Simulation summary

LDA predicts that ordered Ta₀.₅Nb₀.₅Co₃ in No. 123 has a cell volume per atom of 11.2 A^3/atom.
PBE predicts that Ga₂AlAs₂Sb in No. 8 has a formation energy from the elements of -0.30 eV/atom.
CHGNet 0.3.0 (machine-learned potential) gives c-Si a calculated Vickers hardness (empirical relation) of 6.342 GPa, a longitudinal acoustic velocity (polycrystalline average) of 7.418 km s⁻¹, an aggregate shear-wave velocity VS of 4.282 km s⁻¹ and a Debye temperature derived from elastic moduli of 518.3 K. In experiments on it, the Knoop hardness is 1150 kgf/mm² (diamond, 300 K), the longitudinal speed of sound is 9.04 km/s, the transverse speed of sound is 5845 m/s (diamond, 298 K) and the Debye temperature is 650 K (diamond).
PBEsol predicts that In₂GeHfO₇ in No. 8 (-3% isotropic strain within the (001) plane) has a length of lattice vector a of 6.480 Å, a cell length b of 8.642 Å, a cell parameter along the c axis of 5.423 Å, a calculated density of 6.569 g/cc, an average nearest-neighbour interatomic distance of 1.881 Å and a min. Ge–1NN distance of 1.717 Å.
HSE06 predicts that Bi₄SSeTe₄ in No. 12 (P = 4 GPa) has a calculated band-gap energy of 0.22 eV.
PBE predicts that Sc₂O₃ in No. 167 (P = 2 GPa) has a cell volume per atom of 11.7 A^3/atom. As measured, Sc2O3 (Ia-3) at ambient pressure has a volume of 11.96 Å³/atom (diffraction).
rigid-ion Morse (force field) predicts that BaSrTi₂O₆ in No. 38 (+3% isotropic strain within the (001) plane) (remark: doubtful) has an E_strain of 22.85 meV atom⁻¹ and an average in-plane normal stress (+ tensile, − compressive) of 9.341 GPa.
LDA predicts that cubic BaCl₂ in No. 225 (ε_[001] = +1%, uniaxial) (remark: doubtful) has an average electron effective mass of 0.85 mₑ.
PBE+rVV10L predicts that AlAsS₄ in No. 65 (at the lattice parameters of AlVS₄) has a DOS within ~0.2 eV of EF of 0.386 states/eV per atom.
LDA gives Mn2FeCo in Pmmm a calculated band-gap energy of 0.00 eV.
SevenNet-0 (machine-learned potential) predicts that La2NiAl8 in P4/mmm (+2.25% shear strain between [001] and [110]) has an E_strain of 8.588 meV atom⁻¹ and a τ of 0.701 GPa.
MEAM (force field) gives MnFeNi₆ in No. 123 a c44 of 100.8 GPa.
LDA predicts that ordered InSe₀.₅S₀.₅ in No. 187 (-2% isotropic strain within the (0001) plane) has a calculated band-gap energy of 0.70 eV.
vdW-DF-cx predicts that AuBNBr in P3m1 (on the lattice of AuBNCl) (remark: doubtful) has a DOS within ~0.2 eV of EF of 0.254 states/eV per atom.
SCAN predicts that Na2BiSbO6 in R3 (+1% biaxial strain in the (0001) plane) has a calculated Eg^dir of 2.039 eV.
HSE06 predicts that Ce3ZrO8 in P4/mmm has a calculated Eg^dir of 3.670 eV.
r²SCAN+rVV10 predicts that PtRhAl₄ in No. 123 (ε_[100] = +4.5%, uniaxial) has a DOS within ~0.2 eV of EF of 0.383 states/eV per atom.
PET-MAD-S 1.6 (machine-learned potential) gives ordered Sn₀.₅Ge₀.₅Te in No. 31 (remark: doubtful: it includes the strain energy of another functional's geometry) a formation energy from the elements of -0.12 eV/atom.
Stillinger-Weber (force field) predicts that Cd₃Zn₃S₄Se₂ in No. 156 has a minimum optical phonon frequency ω_min at the Γ point (imaginary modes negative) of 40.14 cm⁻¹.
PBEsol predicts that Cd2LiGe in F-43m has a DOS within ~0.2 eV of EF of 0.414 states/eV per atom and an average Fermi velocity of 9.120 10⁵ m/s.
rVV10 gives GaAsP₂Te₆ in No. 146 (remark: doubtful: the gap is so narrow that the bands may be inverted) a directionally averaged hole effective mass (harmonic mean) of 0.219 mₑ.
MACE-MPA-0+D3(BJ) (machine-learned potential) gives ordered In₀.₅Al₁.₅O₃ in No. 146 a B0 of 212 GPa.
PBEsol predicts that HfGeO₄ in No. 65 has a calculated band-gap energy of 1.58 eV.
r2SCAN gives PbHf₂SiO₈ in No. 156 (P = 8 GPa) a calculated Eg^dir of 3.327 eV.